formula, symmetry, case, theory, remark, result, lab value
tetragonal VMoTaO6, P42nm, -, DFT-r2SCAN, not the ground state, electronic DOS in a window of about ±0.4 eV centered on the Fermi energy 0.326 states/eV per atom; DOS spin polarization near EF 99.96 %; maximum spin magnetic moment on a single atom 1.614 μB, -
tetragonal CuAgB2S4, I-4, (100) plane strained biaxially by +2.4%, DFT-PBEsol, without LO-TO splitting, top zone-centre optical mode 634 1/cm, -
LaGe5, Immm, -, PET-OMAD-S (machine-learned potential), -, mean atomic volume 20.3 Å^3/atom, -
cubic Y2AuAg, Fm-3m, -, DFT-r2SCAN, -, crystal density 8.591 g cm⁻³; average nearest-neighbor distance ⟨dNN⟩ 3.117 Å; cell parameter a 7.199 Å; mean bond length between the Au site and its 8 nearest neighbours 3.117 Å, -
Cs2CaMnBr6, P-3m1, -, DFT-PBEsol, -, polycrystalline shear modulus in the Voigt-Reuss-Hill approximation 4.36 GPa; Hill Young's modulus EH 11.58 GPa; C11 23.61 GPa; C12 7.86 GPa; C13 2.63 GPa; C33 27.82 GPa, -
trigonal Nb3Co2Cu, P-3m1, "ε_[11-20] = +1%, uniaxial", DFT-PBEsol, without LO-TO splitting, top zone-centre optical mode 261 1/cm, -
tetragonal MgAgAs, P4/nmm, -, r2SCAN+rVV10, -, ΔHf -0.35 eV per atom, -
rhombohedral LiAgPb2I6, R3, pressurized to 4 GPa, DFT-r2SCAN, -, mean atomic volume 33.3 Å^3/atom, -
rhombohedral Pb3SnS4, R-3m, pressurized to 4 GPa, DFT-r2SCAN, -, mean atomic volume 24.6 Å^3/atom, -
tetragonal Al5As4Sb, I-4m2, -, DFT-r2SCAN, -, cell parameter a 4.087 Å; c 28.87 Å; crystal density 3.832 g cm⁻³; average nearest-neighbor distance ⟨dNN⟩ 2.489 Å, -
monoclinic In3GaS4, Pm, -, DFT-PBEsol, -, ΔHf -0.54 eV per atom, -
tetragonal MgB2GeN4, I-42m, "ε_[100] = +1.2%, uniaxial", DFT-r2SCAN, -, c 8.385 Å; crystal density 4.261 g cm⁻³; average nearest-neighbor distance ⟨dNN⟩ 1.712 Å; distance from germanium to the closest atom in its first coordination shell 1.853 Å; maximum first-shell bond length around germanium 1.853 Å; average transverse strain -0.358 %, -
Lu2Mg, P63/mmc, -, optB88-vdW, doubtful: it includes the strain energy of another functional's geometry, ΔHf 0.05 eV per atom, -
orthorhombic B5N3PAs, Imm2, (100) plane strained biaxially by +1.5%, DFT-r2SCAN, -, strain energy Es 6.858 meV/atom; ⟨σ∥⟩ (tension positive) 8.924 GPa, -
Sr2Pd3, Immm, -, DFT-r2SCAN, -, mean atomic volume 23.3 Å^3/atom, -
trigonal BaCdCu2P2, P-3m1, constrained to the BaMgCu2P2 lattice, r2SCAN+SOC, -, calculated band gap Eg 0.00 eV, -
cubic PdCu7, Fm-3m, -, DFT-r2SCAN, -, cell parameter a 7.258 Å; crystal density 9.577 g cm⁻³; average nearest-neighbor distance ⟨dNN⟩ 2.566 Å, -
Ba4SiGeS4Se4, Pm, +1.5% uniaxial strain along [010], r2SCAN+D3(BJ)-ATM, -, strain energy Es 1.128 meV/atom; uniaxial stress (tension positive) 0.815 GPa, -
monoclinic Pb5Se4Te, C2/m, -, DFT-HSE06, doubtful: it includes the strain energy of another functional's geometry, ΔHf -0.57 eV per atom, -
monoclinic AlB3PNAs2, Cm, -, GFN1-xTB (tight binding), doubtful: the cell and its end members may not have kept one structure, ΔH_mix relative to AlB3P2As2 (Cmm2) and AlB3N2As2 (Cmm2) 84.60 meV/atom, -
orthorhombic Ta3WNi2, Fmm2, -, MACE-MPA-0 (machine-learned potential), -, mean atomic volume 15.2 Å^3/atom, -
monoclinic LuTaSe4, P2/c, "ε_[010] = -3%, uniaxial", DFT-PBEsol, -, calculated band gap Eg 0.47 eV, -
trigonal MgZn7S2O6, P3m1, -, DFT-PBEsol, -, direction-averaged hole mass mh (harmonic mean) 0.526 m_e; polycrystalline shear modulus in the Voigt-Reuss-Hill approximation 35.78 GPa; Hill Young's modulus EH 97.41 GPa; C11 163.3 GPa; C12 96.99 GPa; C13 87.48 GPa, -
FePt5, Cmmm, -, DFT-PBEsol, -, ΔHf -0.14 eV per atom, -
monoclinic CsNaO2Cl, Cm, -, SevenNet-0 (machine-learned potential), doubtful: it relaxed to a cell whose proportions differ from the given one's by over 8%, ΔHf -1.26 eV per atom, -
K2Au2SeS, Pmc21, -, DFT-r2SCAN, doubtful: two programs disagree under PBEsol, lattice parameter b 5.921 Å; average distance d_avg from S to the 2 nearest atoms 2.329 Å, -
cubic Ba2IrPdO6, Fm-3m, constrained to the Ba2IrNiO6 lattice, DFT-HSE06, doubtful, calculated band gap Eg 0.65 eV, -
trigonal RbZnBiF6, P312, -, HSE06+BSE, -, Eb (lowest direct exciton) 1.887 eV; energy of the lowest optically active exciton 4.179 eV; BSE refractive index at 589 nm 1.668, -
trigonal Ag2Zn3, P-3m1, -, PET-MAD-S 1.6 (machine-learned potential), -, C44 13.04 GPa; Voigt-Reuss-Hill Poisson ratio ν_VRH 0.383; vL (polycrystal) 3.677 km/s; transverse sound velocity vt of the polycrystalline aggregate 1.603 km/s; θD from the mean sound velocity 208.5 K, -
rhombohedral Ba3GeS4O, R3m, -, MN12-SX, -, calculated band gap Eg 3.21 eV, "Ba3GeS4O (orthorhombic antiperovskite-type, Pca21): band gap = 3.63 eV (powder, diffuse reflectance spectroscopy)"
orthorhombic InGa3Al2N6, Pmm2, -, PET-OMAD-S+D3(BJ) (machine-learned potential), -, θD from the mean sound velocity 593.3 K, -
Ti4LiAg, P4/mmm, -, DFT-r2SCAN, -, electronic DOS in a window of about ±0.2 eV centered on the Fermi energy 0.651 states/eV per atom; ħω_p (directional average) 2.795 eV; free-carrier plasma energy in the ab plane 2.665 eV; c-axis Drude plasma frequency 3.040 eV; orientationally averaged ρλ figure of merit 21.32 10⁻¹⁶ Ω m²; in-plane ρλ product 23.50 10⁻¹⁶ Ω m², -